DFT results

[optB86b-vdW] Ge₅S₁₈ [P2, no. 3]: volume = 25.3 Å3/atom
[DFT-r2SCAN] V5CN4 [P-6m2]: volume = 8.6 Å3/atom
[DFT-r2SCAN] InSbTeSe₂ [R3m, no. 160]: volume = 29.0 Å3/atom
[DFT-r2SCAN] TiGeSi [Cmcm, no. 63]: volume = 15.2 Å3/atom
[r2SCAN+D4] cadmium selenide Cd₃Se₄ [P4̄2₁m, no. 113]: volume = 26.7 Å3/atom
[PBE0] HfVF6 [Fm-3m]: volume = 17.0 Å3/atom; vs experimental value: volume 16.25 Å³/atom (diffraction)
[DFT-PBEsol] zirconium niobium carbide ZrNbC [P4/nmm, no. 129]: volume = 14.6 Å3/atom
[DFT-r2SCAN] NaLaSn2(P2S6)2 [P1]: volume = 23.6 Å3/atom
[r2SCAN+rVV10] NbRhGe [Pnma]: volume = 15.3 Å3/atom
[DFT-r2SCAN] ordered Sn₀.₅Ge₀.₅Te [Cm, no. 8]: volume = 30.5 Å3/atom
[DFT-r2SCAN] ScSbSe₃ [R3m, no. 160]: volume = 26.4 Å3/atom
[DFT-r2SCAN] NbVB₂C [R3m, no. 160]: volume = 9.2 Å3/atom
[DFT-r2SCAN] lead bismuth indium sulfide Pb₂BiIn₃S₈ [C2/m, no. 12]: volume = 25.4 Å3/atom
[r2SCAN+rVV10] sodium gallium telluride NaGaTe₃ [Pnma, no. 62]: volume = 32.4 Å3/atom
[r2SCAN+rVV10] In₂Te₃Se₂ [Cm, no. 8]: volume = 31.6 Å3/atom
[DFT-r2SCAN] LaOSe [P21/c]: volume = 22.0 Å3/atom
[DFT-r2SCAN] BeAl4S7 [C2]: volume = 20.2 Å3/atom
[r2SCAN+rVV10] Ge₂OF₅ [C2, no. 5]: volume = 12.1 Å3/atom
[DFT-r2SCAN] Rh2Te [I4/mmm]: volume = 18.1 Å3/atom
[r2SCAN+rVV10] cesium barium lead chloride Cs₂BaPbCl₆ [P2₁/c, no. 14]: volume = 36.6 Å3/atom
[r2SCAN+rVV10] Cu3ScSe3 [R-3]: volume = 18.2 Å3/atom
[DFT-r2SCAN] ErLuO₂(O₂) [Cm, no. 8]: volume = 12.2 Å3/atom
[DFT-r2SCAN] Be₄Sc₂CO₂N₂ [I4/mmm, no. 139]: volume = 8.9 Å3/atom
[r2SCAN+rVV10] Ca2(O2)F2 [C2/m]: volume = 13.1 Å3/atom
[DFT-r2SCAN] foordite SnNb₂O₆: volume = 13.0 Å3/atom; vs experimental value: volume 12.87 Å³/atom (diffraction)
[DFT-r2SCAN] cobalt gallium oxide Co₄Ga₂O₉ [P3̄c1, no. 165]: volume = 8.9 Å3/atom
[DFT-r2SCAN] Eu2AgInAs2H2 [P-4m2]: volume = 19.0 Å3/atom
[DFT-HSE06] scandium carbide Sc₄C₃ [I4̄3d, no. 220]: volume = 13.3 Å3/atom
[r2SCAN+rVV10] GeS [C2/m]: volume = 24.5 Å3/atom; vs experimental value: GeS (Pnma): volume 20.48 Å³/atom (diffraction)
[r2SCAN+rVV10] beryllium cadmium zinc arsenide BeCd₂ZnAs₈ [P1, no. 1]: volume = 23.9 Å3/atom
[DFT-r2SCAN] half-Heusler MgPtSb: volume = 20.7 Å3/atom
[r2SCAN+rVV10] cesium zinc bismuth arsenide CsZnBiAs [I4/mmm, no. 139]: volume = 32.5 Å3/atom